First-principles data

Compound  Symmetry  System  experiment  Theory  Remark  Result
tantalum molybdenum oxide Ta2MoO8  Cmmm, orthorhombic  -  -  r2SCAN  doubtful: the gap is so narrow that the bands may be crossed or inverted  calculated direct gap E_g,dir 0.757 eV
MgTiAg4 intermetallic  Cmmm, orthorhombic  +0.75% uniaxial strain parallel to [100]  -  PBEsol  -  atomic volume 16.8 Å^3/atom
barium tin telluride Ba2SnTe3  C2/c, monoclinic  at a pressure of 3 GPa  -  HSE06  -  calculated direct gap E_g,dir 2.008 eV
Ta2CoPt2CuAl2  P-4m2  -  -  PBEsol  -  E_form -0.44 eV/atom
UPt2Sn  P63/mmc  -  -  PET-OMat-S (machine-learned potential)  doubtful: it relaxed to a cell whose proportions differ from the given one's by over 8%  atomic volume 22.5 Å^3/atom
PtPd2Ga intermetallic  P4/mmm, tetragonal  -  -  r2SCAN  -  atomic volume 14.8 Å^3/atom
CoNi3Ag4 intermetallic  R3m, rhombohedral  -  -  N12  -  net spin moment 0.28 Bohr magnetons per atom
RuCo2CuAl4 intermetallic  I4/mmm, tetragonal  -  -  r2SCAN  -  atomic volume 12.2 Å^3/atom
CoPd intermetallic  R-3m, rhombohedral  at a pressure of 9 GPa  CoPd (alloy, Fm-3m) at ambient pressure: saturation moment per atom = 1.165 μB (magnetic induction)  r2SCAN  -  net spin moment 1.10 Bohr magnetons per atom
BaAg2SnSe2Te2  Fmm2, orthorhombic  -  -  HSE06  -  atomic volume 31.5 Å^3/atom
C8H6BrN3O2  P-1, triclinic  at a pressure of 1 GPa  -  rVV10  without LO-TO splitting  ω_max(Γ) 3109 cm⁻¹
YSc4GaN6  P3m1  -  -  PBEsol  -  bulk modulus K 204 GPa